Simulation summary

compound & space group & system & method & remark & result & lab value \\
\hline
CsI4 & P21/c & (001) surface, 10.2 Å film & PET-MAD-S 1.6 (machine-learned potential) & - & E$_{surf}$ 0.09 J/m^2 & - \\
Cu$_4$ZrS$_4$ & I$\bar{4}$2m, no. 121 & - & r2SCAN & - & calculated smallest valence-to-conduction band gap at the same k-point 2.035 eV & - \\
RuIr & P$\bar{6}$m2, no. 187 & substitutional Ni on the Ir site (NiIr) (next to 12 Ir), 25% Ni doping & WC & doubtful: the average over energy may be far from the value at the Fermi level itself, and can even change the other way & N(E) within ~0.4 eV of E$_F$ 0.998 states/eV per atom & - \\
Ga3TeSeS & No. 8 & sheet, 2 layers & HSE06+D3 & - & cleavage energy E$_{cl}$ 0.19 J/m^2 & - \\
InAl$_3$As$_2$Sb$_2$ & P3m1, no. 156 & substitutional Sn on the As site (SnAs) (next to 4 Al), site fraction 1/8 & LAK & doubtful: it includes the strain energy of another functional's geometry & substitutional energy 1.74 eV & - \\
BeCdSe$_2$(100) slab & Pna2$_1$, no. 33 & 6.7 Å thick film & TASK & - & electron affinity 2.81 eV & - \\
Sn$_5$Ge$_2$Si$_3$ & Imm2, no. 44 & neutral vacant Ge site (VGe) (site 1 of 2), supercell size: 30 atoms, reference: pure elements & r2SCAN+D3(BJ)-ATM & doubtful: it includes the strain energy of another functional's geometry & E$_{form}$ 0.73 eV & - \\
Ag$_{13}$In$_3$ & Amm2, no. 38 & substitutional Hg on the In site (HgIn) (next to 11 Ag and 1 In), site fraction 1/6 & HISS & doubtful & N(E) within ~0.4 eV of E$_F$ 0.221 states/eV per atom & - \\
M'-LuTaO$_4$ & P2/c, no. 13 & substitutional Sr on the Lu site (SrLu), site fraction 1/4 & PBEsol & doubtful: the moment doesn't fit the electron count, so bands are partly filled on this k-mesh & cell spin magnetic moment 0.773 μ_B; max. atomic spin moment m$_s$ 0.072 μ_B & - \\
SbS$_2$ & C2/m, no. 12 & substitutional Te on the S site (TeS) (site 1 of 4), 6.25% Te doping & PBEsol+D3 & doubtful: the cells may differ in a second way, such as a distortion that only some of them made, so their differences needn't come from the stated change & calculated largest gap near E$_F$ 1.143 eV; calculated energy gap between occupied and unoccupied states 1.143 eV & - \\
SrPtO3 & R-3 & (11-20) surface, 5.5 Å film & r2SCAN+D3(BJ) & - & work function 4.55 eV & - \\
AlB2-type ZrB2 & P6/mmm & - & rev-vdW-DF2 & - & N(E) within ~0.4 eV of E$_F$ 0.104 states/eV per atom & - \\
RbNaPtAs$_2$ & Cmcm, no. 63 & substitutional Se on the As site (SeAs), site fraction 1/16 & r2SCAN & - & calculated energy gap between occupied and unoccupied states 0.000 eV & - \\
CaMo$_2$O$_4$ & Imma, no. 74 & substitutional vanadium on the Mo site, site fraction 1/8 & PBEsol & doubtful: the cell isn't fully relaxed & substitutional energy -1.89 eV & - \\
KMnSbI$_6$ & P312, no. 149 & neutral antisite Sb on the I sublattice (SbI), supercell size: 27 atoms, reference: pure elements & r2SCAN & doubtful: it includes the strain energy of another functional's geometry & E$_{form}$ 2.85 eV & - \\
HfTi$_2$RuO$_8$ & Pmmm, no. 47 & substitutional Zr on the Ti site (ZrTi) (site 2 of 2), site fraction 1/6 & HSE06 & not the ground state & N(E) within ~0.4 eV of E$_F$ 0.001 states/eV per atom; cell spin magnetic moment 6 μ_B; max. atomic spin moment m$_s$ 1.335 μ_B & - \\
Ti$_4$CuAg$_5$ & Amm2, no. 38 & - & PBEsol+DMFT & - & largest long-lived d-shell local moment in the paramagnetic state 0.649 μ_B; maximum equal-time d-shell moment 1.787 μ_B; quasi-particle mass in units of the bare band mass 1.589 & - \\
Cd$_3$Hg$_2$SeTe$_4$(11$\bar{2}$0) slab & R3m, no. 160 & 4.5 Å thick film & PBEsol & - & electron affinity 3.61 eV & - \\
alpha′-AlH$_3$ & - & substitutional Zn on the Al site (ZnAl) (site 1 of 2), site fraction 1/18 & WC & doubtful: the moment doesn't fit the electron count, so bands are partly filled on this k-mesh & calculated largest gap near E$_F$ 2.203 eV; calculated energy gap between occupied and unoccupied states 0.000 eV & undoped AlH3 (R-3c): optical gap 3.72 eV (powder, UV-vis diffuse reflectance absorption edge) \\
CsGaSe$_2$ & C2, no. 5 & - & PBEsol & - & calculated largest gap near E$_F$ 2.445 eV; calculated energy gap between occupied and unoccupied states 2.445 eV & - \\
In$_5$AlAs$_2$Sb$_4$ & Pm, no. 6 & neutral vacant In site (VIn) (site 4 of 5), supercell size: 24 atoms, reference: pure elements & r2SCAN & doubtful & E$_{form}$ 3.35 eV & - \\
F$_{3}$Li$_{2}$Rb(100) & Immm & slab thickness = 7.7 Å & mBEEF & doubtful: it includes the strain energy of another functional's geometry & E$_{surf}$ 0.45 J/m^2 & - \\
Ta2CrFe & Fm-3m & Cu substituting for Fe, 1 in 8 & r2SCAN & - & unit-cell parameter a 6.118 Å; average bond length at the dopant site (8 nearest neighbors) 2.660 Å; atomic volume change ΔΩ/Ω$_0$ 0.502 % & - \\
potassium chloroaurate & P21/c & (001)-oriented surface, 6.0 Å film & HSE03 & - & calculated bandgap 2.67 eV & - \\